Computed values

Task: estimate the PET-OMat-S (machine-learned potential) result for NiO [R-3m] (+1% biaxial strain in the (11-20) plane).
Answer: atomic volume 9.5 Å^3/atom
In the lab, unstrained NiO (Fm-3m) shows a volume of 9.12 Å³/atom (diffraction).

Task: estimate the PBE result for tetragonal HfTaC2 [P4/mmm] (at 15 GPa) (remark: without LO-TO splitting).
Answer: highest Γ-point phonon frequency 669 1/cm

Task: estimate the PBEsol result for Sc2SnSiO7 [Cm].
Answer: average nearest-neighbor distance at the 4-coordinate Sn site 1.960 Å

Task: estimate the BLYP result for tetragonal La2FeAlO6 [I4/m].
Answer: calculated energy gap 0.00 eV

Task: estimate the PBEsol result for orthorhombic ZrTiMo2Si4 [Pmm2] (-2% uniaxial strain along [001]).
Answer: electronic density of states near the Fermi level (within about 0.2 eV) 0.573 states/eV per atom

Task: estimate the HSE03 result for a sheet of Sb6STe8 (+0.8% biaxial strain in its plane).
Answer: ionization potential 5.14 eV

Task: estimate the PET-OMat-S (machine-learned potential) result for TlAlPAs [Pmn21].
Answer: min. optical phonon freq. at Γ (imag. as negative) 16.64 1/cm

Q: What does HSE06@PBE give for SrCaPt3O8 [R3m]?
A: The calculated lowest direct band-gap energy E_dir is 2.738 eV.